Computed values

BaIr8P4 in I4/m, (110) surface, 22.0 Å film / HSEsol (remark: doubtful: it includes the strain energy of another functional's geometry) / E_surf: 2.20 J/m2
trigonal Cd₂MgSe₂Te in P3m1, point defect Se(Te)⁰, 24-atom cell / HSE06 / computed largest gap near E_F: 1.422 eV / computed energy gap between occupied and unoccupied states: 1.422 eV
InP in P42/mnm, (100) surface, 14.3 Å film / HSE12s / computed energy gap: 1.81 eV [experiment: bulk InP (sphalerite, F-43m): band gap = 1.35 eV (at Γ)]
tetragonal CoIr in I4₁/amd, point defect V(Ir)⁰, 36-atom cell / BEEF-vdW / DOS within ~0.4 eV of E_F: 1.320 states/eV per atom / spin polarisation of the electronic states near the Fermi level: -17.82 % / maximum local spin moment: 1.221 μ_B
rhombohedral Al₆CuLa₂Si₄(10-11) surface in R-3m, 3.6 Å film / HSEsol / workfunction: 4.26 eV
orthorhombic Ru₆NbHf₅ in Immm / HSE06 / DOS within ~0.4 eV of E_F: 0.294 states/eV per atom
monoclinic iron(II,III) sulfide in C2/m / BLYP / net magnetic moment μ: 0.72 μB per atom [experiment: Fe3S4 (Fd-3m): saturation moment per atom = 0.5343 μB (powder, 5 K, magnetometry)]
monoclinic InSbSTe₂ in Pm, 2D sheet, 1 layer / rVV10 / enthalpy of formation: -0.20 eV atom⁻¹
tetragonal Ta₅Se₂ in I4/mmm, 2D sheet, 2 layers / rev-vdW-DF2 / workfunction: 4.05 eV
monoclinic Zn₆Mg₂SeSTe₆ in Cm / N12 / average volume per atom: 27.2 A^3/atom
monoclinic RhAgF₅ in C2/c, point defect V(F)⁰ (site 2 of 3), 28-atom cell, from the pure elements / BLYP (remark: doubtful: it includes the strain energy of another functional's geometry) / defect formation energy: 2.52 eV
BaLa2Pt in R-3m, neutral La vacancy, 28-atom cell / r²SCAN+D3(BJ)-ATM / DOS within ~0.4 eV of E_F: 1.245 states/eV per atom
Zn3Al3Ga2 in R-3m / r2SCAN / DOS within ~0.4 eV of E_F: 0.300 states/eV per atom / c12: 53.68 GPa / Hill shear modulus: 19.15 GPa / Hill-averaged Young's modulus: 52.86 GPa / Poisson's ratio (Voigt–Reuss–Hill average): 0.381 / polycrystalline P-wave velocity: 4.253 km s⁻¹
tetragonal MnTiO₄ in I-4m2 / vdW-DF-C09 / net magnetic moment μ: 0.50 μB per atom
triclinic Al₂Ga₆N₅As₃ in P1, point defect Hᵢ⁰, 32-atom cell / r²SCAN+SOC / DOS within ~0.4 eV of E_F: 0.099 states/eV per atom
monoclinic Bi₂SrO₄ in C2/m, point defect Br(O) (site 3 of 4), 1 in 16 / HSE06+D3(BJ) (remark: doubtful: it includes the strain energy of another functional's geometry) / substitution energy: 2.60 eV
rhombohedral Cd₇Se₃Te₄ in R3m, point defect As(Te) (site 1 of 4), 1 in 12 / PBEsol / substitution energy: 1.33 eV
monoclinic HgCd₃SeTe₃ in Cm / PET-OMAD-S (machine-learned potential) / Hill shear modulus: 13.25 GPa / Hill-averaged Young's modulus: 35.99 GPa / Poisson's ratio (Voigt–Reuss–Hill average): 0.358 / polycrystalline P-wave velocity: 3.076 km s⁻¹ / transverse acoustic velocity v_T in polycrystalline form: 1.447 km s⁻¹ / elastic Debye temperature θ_D: 151.5 K
monoclinic lanthanum yttrium sulfide in P2₁/m / HSE06 / enthalpy of formation: -2.39 eV atom⁻¹
rhombohedral WRaF₆(11-20) surface in R-3m, 7.6 Å film / HSE06 / EA: 3.24 eV
monazite-type calcium selenate, point defect F(O) (site 4 of 4), 1 in 16 / r2SCAN / substitution energy: -0.57 eV
monoclinic Sn₄CuAu₂ in C2/m / PET-MAD-S 1.6 (machine-learned potential) / enthalpy of formation: -0.06 eV atom⁻¹
orthorhombic GaSeF in Pnnm, 2D sheet, 2 layers / SevenNet-l3i5+D3(BJ) (machine-learned potential) / cleaving energy: 0.34 J/m2
orthorhombic Fe₄MnB₂P in Fmmm, point defect Te(P), 1 in 4 / PET-OMat-S (machine-learned potential) / substitution energy: 3.22 eV